Computed values

ordered In0.5Al0.25Ga0.25Se0.5Te0.5, isolated sheet by HSE06+D3(BJ) => calculated lowest direct band-gap energy E_dir 1.996 eV
Ag3PO4 (No. 15) by HSE06@PBE => calculated lowest direct band-gap energy E_dir 2.231 eV
ordered MgS0.5Se0.5 (No. 156), pressure: 4 GPa by GW (G0W0@LDA) => calculated lowest direct band-gap energy E_dir 4.245 eV
cubic pyrochlore Pb2Ta2O7, pressure: 6 GPa by r2SCAN meta-GGA => calculated lowest direct band-gap energy E_dir 1.815 eV
rutile SnO2 (No. 136), (110) biaxial strain, ε = +1% by HSEsol => calculated lowest direct band-gap energy E_dir 2.546 eV; vs measured: unstrained SnO2 (rutile, P42/mnm): band gap 3.5 eV
Zn2SSe (P3m1), +2% biaxial strain in the (0001) plane by RPBE => calculated lowest direct band-gap energy E_dir 1.437 eV
MgCdSn2O6 (Pmn21), +1.5% biaxial strain in the (001) plane by DFT-LDA => calculated lowest direct band-gap energy E_dir 1.225 eV
Bi2InGaO6 (P-6m2), on the lattice of Lu2InGaO6 by r2SCAN+D4 => calculated lowest direct band-gap energy E_dir 2.448 eV
Cs2CdSe2O6 (No. 166) by HSE06@PBE => calculated lowest direct band-gap energy E_dir 5.558 eV
ordered W0.5Mo0.5SSe (No. 187), pressure: 4 GPa by r2SCAN meta-GGA => calculated lowest direct band-gap energy E_dir 0.911 eV; vs measured: W0.5Mo0.5SSe (alloy, P63/mmc): optical gap 1.74 eV (nanostructure, UV-Vis absorbance)
ordered Cs0.5Rb0.5Cl (No. 123) by PBE+D3(BJ) => calculated lowest direct band-gap energy E_dir 4.913 eV
HTaO3 (No. 148) by HSE06@PBE => calculated lowest direct band-gap energy E_dir 4.720 eV
SiGe (P3m1), +2% biaxial strain in the (10-10) plane by PBEsol0 => calculated lowest direct band-gap energy E_dir 1.887 eV
ordered Ge0.125Si0.875 (No. 8), pressure: 2 GPa by HSE06 hybrid DFT => calculated lowest direct band-gap energy E_dir 1.522 eV
antifluorite Na2Se (No. 225) by HSE06@PBE => calculated lowest direct band-gap energy E_dir 2.959 eV
MgS (No. 186), (11-20) biaxial strain, ε = -2.25% by r2SCAN+D3(BJ)-ATM => calculated lowest direct band-gap energy E_dir 4.198 eV